According to r2SCAN+rVV10, Pd5Mn in Cmmm, No. 65 has an energy of formation of -0.28 eV/atom.

According to SevenNet-0 (machine-learned potential), D019 MoCo3 has an energy of formation of -0.12 eV/atom. In the lab, it shows a formation enthalpy of -21.2 kJ/mol (298 K, solid-electrolyte emf data).

At the MACE-MPA-0 (machine-learned potential) level, HfVAl2 in P4/mmm, No. 123 shows an energy of formation of -0.24 eV/atom.

According to BLYP, Al2Hf2O7 in C2/m, No. 12 (remark: doubtful: it includes the strain energy of another functional's geometry) has an energy of formation of -3.32 eV/atom.

According to r²SCAN, FeAl2 in Fddd, No. 70 has an energy of formation of -0.18 eV/atom. When FeAl2 (P-1) is measured, the formation enthalpy is -18.9 kcal/mol (298 K).

According to LDA, Hg3Mg4Se7 in R3 (remark: doubtful: it includes the strain energy of another functional's geometry) has an energy of formation of -0.77 eV/atom.

According to vdW-DF-cx, ScZn3 in P63/mmc, No. 194 (remark: doubtful: it includes the strain energy of another functional's geometry) has an energy of formation of -0.33 eV/atom.

At the SevenNet-0+D3(BJ) (machine-learned potential) level, LiYOSe in R3m, No. 160 (remark: doubtful: it relaxed to a cell whose proportions differ from the given one's by over 8%) shows an energy of formation of -2.27 eV/atom.

According to HSE, HgSn4SeTe4 in I4mm has an energy of formation of -0.24 eV/atom.

According to optB86b-vdW, NbNiGe in P4/nmm, No. 129 has an energy of formation of -0.46 eV/atom.

According to GGA-PBEsol, Hf2BSe in P63/mmc has an energy of formation of -1.10 eV/atom.

At the r²SCAN level, Hf2Mo2C3N in Pmmm, No. 47 shows an energy of formation of -0.67 eV/atom.

According to PET-OMAD-S (machine-learned potential), Pt3SiGe4 in R3m, No. 160 has an energy of formation of -0.08 eV/atom.

At the HSE level, TaNbCo4B4 in Cmmm shows an energy of formation of -0.36 eV/atom.

At the r²SCAN level, ordered Bi2Se0.5Te2.5 in C2/m, No. 12 shows an energy of formation of -0.21 eV/atom.

At the LAK level, n = 3 Ruddlesden-Popper Ba4Pb3O10 (remark: doubtful: it includes the strain energy of another functional's geometry) shows an energy of formation of -2.10 eV/atom.